Task: estimate the DFT (r2SCAN) result for CaGeIrO<sub>6</sub> [No. 163].
Answer: magnetic moment 0.00 μB per atom

Q: What does DFT (r2SCAN) give for a Si channel with a Sc<sub>0.9</sub>Al<sub>0.1</sub>O<sub>1.5</sub> dielectric (remark: a learned potential made the glass; this method failed its lab check)?
A: The insulator density is 3.614 g/cm³ and the insulator's optical permittivity is 4.056.

Task: estimate the DFT (r2SCAN) result for LaNiIr<sub>2</sub> [No. 166].
Answer: field gradient Vzz (Ir) -25.5 ×10²¹ V/m², field gradient's asymmetry (Ir) 0.08, quadrupole coupling size (Ir) 504 MHz and highest NQR line (Ir) 252 MHz

Q: What does DFT (r2SCAN) give for CaTiPt2Zn [I-4m2]?
A: The field gradient Vzz (Pt) is -30.1 ×10²¹ V/m² and the field gradient's asymmetry (Pt) is 0.72.

Task: estimate the r2SCAN with HSE06 band edges result for Mo on Nb's site in B-Nb2O5 [C2/c] (remark: further charges may be stable).
Answer: transition level above valence band (0/-2) 3.52 eV and transition level below conduction band (0/-2) 0.55 eV

Task: estimate the GW (G0W0 from r2SCAN) result for La<sub>4</sub>Ti<sub>3</sub>O<sub>12</sub> [No. 148].
Answer: computed band gap 4.68 eV
As measured, it has a band gap of 3.95 eV (powder, diffuse reflectance onset).

Q: What does hybrid DFT (HSE06) give for a V<sub>S</sub> center in Ag<sub>2</sub>CdSnSe<sub>3</sub>S [No. 8] (remark: further charges may be stable)?
A: The transition level above valence band (+2/0) is 0.18 eV and the transition level below conduction band (+2/0) is 0.64 eV.

Task: estimate the r2SCAN+rVV10 with HSE06 band edges result for GeSb<sub>2</sub>Te<sub>4</sub>(0001)/Bi<sub>2</sub>O<sub>2</sub>Se(103) (remark: this method missed its lab check).
Answer: conduction offset (film less substrate) 0.05 eV

Q: What does DFT (r2SCAN) give for Zr<sub>4</sub>IrZn [No. 97]?
A: The field gradient Vzz (Ir) is -4.13 ×10²¹ V/m² and the field gradient's asymmetry (Ir) is 0.00.

Q: What does DFT (r2SCAN) give for MnPtZnGa [No. 119]?
A: The field gradient Vzz (Pt) is 12.7 ×10²¹ V/m² and the field gradient's asymmetry (Pt) is 0.00.

Q: What does r2SCAN+SOC give for Cs<sub>4</sub>CrS<sub>4</sub> [No. 137]?
A: The magnetic anisotropy constant is -0.0074 MJ/m³ and the magnetic anisotropy energy is -0.015 meV per magnetic atom.

Q: What does r2SCAN+SOC give for YMn2Si2C [P4/mmm]?
A: The magnetic anisotropy constant is 0.12 MJ/m³ and the magnetic anisotropy energy is 0.030 meV per magnetic atom.